Simulation summary

With PET-MAD-S 1.6+D3(BJ) (machine-learned potential), we obtain for Al4Se3S (space group P3m1) (on the lattice of Ga4Se3S) an elastic constant C$_{44}$ of 9.87 GPa. Calculations on PtNbSe$_{2}$Te$_{2}$ (space group P3m1, no. 156) with PBE+D3(BJ) yield a ΔH$_{f}$ of -0.32 eV/atom. Calculations on ScInN$_{2}$ (space group P4/mmm, no. 123) with PBE yield a ΔH$_{f}$ of -0.74 eV/atom. With PBE+D3(BJ), we obtain for InGa$_{2}$AlSe$_{6}$ (space group R3, no. 146) (+2.4% equibiaxial strain in (0001)) (remark: doubtful) a density of electronic states g(E) within roughly 0.2 eV on either side of the Fermi level of 0.018 states/eV per atom. With AM05, we obtain for Ca$_{2}$Mn$_{2}$N (space group P4/mmm, no. 123) a magnetic moment of 0.00 μ_B/atom. Calculations on B1 lutetium monosulfide with PBE+D3(BJ) yield a density of electronic states g(E) within roughly 0.2 eV on either side of the Fermi level of 0.411 states/eV per atom and a ⟨v$_{F}$⟩ of 9.378 10⁵ m/s. With r2SCAN, we obtain for Ga$_{2}$PAs (space group Pmn2$_{1}$, no. 31) a calculated bandgap of 1.55 eV. Measurements on Ga2PAs (alloy, F-43m) find a band gap of 2.0 eV (300 K). Calculations on C15 ScAl$_{2}$ (space group Fd$\bar{3}$m, no. 227) with PBEsol (remark: without LO-TO splitting) yield a maximum zone-center phonon frequency (no LO-TO splitting) of 475 cm^-1. Calculations on SnGe (space group F$\bar{4}$3m, no. 216) with AM05 yield a cell volume per atom of 28.6 Å³/atom. With PBEsol, we obtain for HfTi$_{2}$NbN$_{4}$ (space group P2/m, no. 10) (at p = 8 GPa) a cell volume per atom of 9.9 Å³/atom. With r2SCAN, we obtain for HfSi$_{3}$O$_{8}$ (space group Fmm2, no. 42) (remark: doubtful) a directionally averaged hole effective mass (harmonic mean) of 1.871 m0. With PET-OMat-S+D3(BJ) (machine-learned potential), we obtain for GeSi$_{2}$O$_{6}$ (space group C222, no. 21) (+2.4% equibiaxial strain in (100)) an E$_{strained}$ − E$_{unstrained}$ of 8.719 meV atom⁻¹ and a mean in-plane stress σ$_{∥}$ (positive = tensile) of 3.949 GPa. With PBEsol, we obtain for PtAl5 (space group P4/mmm) (on the lattice of NiAl5) a density of electronic states g(E) within roughly 0.2 eV on either side of the Fermi level of 0.376 states/eV per atom. With PBEsol, we obtain for Li4CuAsF3 (space group P6/mmm) (+3.6% shear strain between [0001] and [11-20]) an avg. NN distance r$_{NN}$ of 1.980 angstrom, a shortest Li nearest-neighbour distance of 1.841 angstrom and a distance from Li to its farthest first-shell neighbor of 1.864 angstrom. With PBEsol, we obtain for CO$_{2}$ (carbon dioxide) (space group C2, no. 5) (-4.5% biaxial (001) strain at constant perpendicular cell length) (remark: doubtful) a conduction-band effective mass of 1.54 m0. With SevenNet-l3i5 (machine-learned potential), we obtain for D023 zirconium trialuminide (+1% equibiaxial strain in (001)) an E$_{strained}$ − E$_{unstrained}$ of 1.687 meV atom⁻¹ and a mean in-plane stress σ$_{∥}$ (positive = tensile) of 1.483 GPa. With GFN1-xTB (tight binding), we obtain for SnSi$_{3}$Ge$_{4}$ (space group P3m1, no. 156) a density of electronic states g(E) within roughly 0.2 eV on either side of the Fermi level of 0.056 states/eV per atom. Calculations on MoReS$_{2}$Se$_{2}$ (space group Cm, no. 8) with PBE+D3(BJ) yield a cell volume per atom of 18.2 Å³/atom. Calculations on AuPd$_{3}$In$_{4}$ (space group P3m1, no. 156) with PBEsol yield a density of electronic states g(E) within roughly 0.2 eV on either side of the Fermi level of 0.415 states/eV per atom. With vdW-DF-cx, we obtain for cubic perovskite barium zirconate (uniaxial [110] strain of -1.6%) (remark: doubtful) a directionally averaged hole effective mass (harmonic mean) of 1.181 m0. Calculations on WSSe (space group P$\bar{3}$m1, no. 164) with GFN1-xTB (tight binding) yield an elastic constant C$_{33}$ of 80.54 GPa, an elastic constant C$_{44}$ of 14.54 GPa and a ν$_{VRH}$ of 0.232. Calculations on B$_{6}$PSb$_{5}$ (space group P3m1, no. 156) with LDA yield a Hill shear modulus of 93.22 GPa, an isotropic Young's modulus in the Voigt–Reuss–Hill (VRH) scheme of 221.0 GPa, an elastic constant C$_{11}$ of 248.4 GPa, an elastic constant C$_{12}$ of 56.09 GPa and an elastic constant C$_{13}$ of 42.24 GPa. With PBEsol, we obtain for SrPbHf2O6 (space group Amm2) (-2.4% uniaxial strain along [010]) a cell volume per atom of 13.6 Å³/atom. Calculations on FeYAsS (space group P4/nmm, no. 129) (AFM stacking of FM (001) layers) with SCAN yield a density of electronic states g(E) within roughly 0.4 eV on either side of the Fermi level of 0.339 states/eV per atom and a maximum local spin moment of 2.374 μ_B.